Formula & Symmetry & Method & Remark & Result & experimental value \\
\hline
Nb2O3F3 & R-3m, #166 & r²SCAN & - & total magnetic moment per atom 0.00 μB per atom & - \\
ZrI2 & P63/mmc, #194 & r2SCAN+rVV10 & - & mean atomic volume 31.1 A^3/atom & ZrI2 (P21/m): volume = 31.61 Å³/atom (diffraction) \\
Li2CaGe2Te4 & R-3m & r2SCAN+rVV10 & - & formation energy from the elements -0.75 eV atom⁻¹ & - \\
KMoS & P63/m, #176 & r²SCAN & the magnetic order is undecided & maximum local magnetic moment 0.08 μ_B; magnetic polarization J 0.01 T; Fermi-level spin polarization magnitude 2 %; energetic preference for ferromagnetism over the lowest-lying alternative ordering 2 meV per magnetic atom & - \\
Ti3NbN4 & P3m1, #156 & r²SCAN & - & mass density 6.17 g/cm3; E_hull (compound itself excluded from the hull) 23 meV per atom; atomization energy per atom 6.72 eV atom⁻¹; DOS at EF 0.44 per eV per atom & - \\
Cd2SnSiAs4 & I-4, #82 & HSE & - & calculated Eg 0.84 eV & - \\
Li2CdBr4 & Cmmm, #65 & the Bethe-Salpeter equation (on r2SCAN's bands) & - & BSE binding energy of the lowest singlet exciton 0.607 eV; energy offset ΔE of the lowest optically bright exciton from the lowest singlet state 371 meV; splitting between the lowest singlet and the first non-dark singlet 371 meV; total oscillator strength density of the lowest-lying bright exciton 0.73 per nm³; oscillator strength f of the lowest-energy bright exciton, maximized over light polarization 2.2 per nm³; singlet–triplet energy gap ΔEST 276.9 meV & - \\
Tb4FeCr3O12 & P21/c, #14 & HSE & 4f levels left out & calculated Eg (with SOC) 3.39 eV & - \\